DFT results

formula & symmetry & case & method & remark & result & observed \\
\hline
RuFe & #221 & - & PBEsol & - & magnetic moment 1.5 μB per atom & - \\
BaSrScTaO6 & F-43m & - & r²SCAN & - & electron effective mass 0.58 electron masses & - \\
Ca3GeO & Imma & - & r²SCAN & - & volume 21 Å³ per atom & Ca3GeO (Pm-3m): volume = 21.14 Å³/atom (diffraction) \\
HfNi$_{3}$ & #194 & - & RPBE & doubtful: it includes the strain energy of another functional's geometry & formation energy -0.5 eV per atom & - \\
PbCrO$_{4}$ (lead chromate) & #14 & - & PBEsol & - & formation energy -1.7 eV per atom & formation enthalpy = -930.9 kJ/mol (298.15 K) \\
Ga$_{2}$Al$_{2}$GeO$_{8}$ (001) & #12 & 22.9 Å thick & LDA & doubtful: it includes the strain energy of another functional's geometry & surface energy 1.8 J/m² & - \\
RhRu$_{2}$ & #164 & - & PBEsol & doubtful: it includes the strain energy of another functional's geometry & formation energy 0.1 eV per atom & - \\
ordered In$_{0.5}$Ga$_{0.5}$P$_{0.75}$Sb$_{0.25}$ & #35 & neutral gallium on the antimony site, 32 atoms per supercell & PBEsol & - & mean outward shift of the defect site's first shell of neighbours -0.151 Å; largest shift of a host atom 0.292 Å & - \\
Hf$_{4}$TeS$_{3}$O$_{20}$ & #6 & - & LDA & doubtful: it includes the strain energy of another functional's geometry & energy of mixing from HfSO5 and HfTeO5 in the Pnma structure 7.490 meV/atom & - \\
ordered Si$_{0.5}$Ge$_{0.5}$C & #123 & - & MACE-MPA-0 (machine-learned potential) & - & shear modulus (Hill average) 136.6 GPa; Young's modulus (Hill average) 329.3 GPa; energy of mixing from GeC and SiC in the Fm-3m structure 47.37 meV/atom & - \\
B6PN5 & P31m & C substituting for P, 25% C & PBEsol & - & lattice constant a 4.564 Å; lattice constant c 4.373 Å; mean distance from the doped site to its 4 nearest neighbours 1.612 Å; change in volume per atom -2.926 % & - \\
InScZnO4 & R3m & neutral O vacancy (next to 3 In and 1 Zn), 28-atom cell, from the pure elements & LDA & - & formation energy 4.7 eV & - \\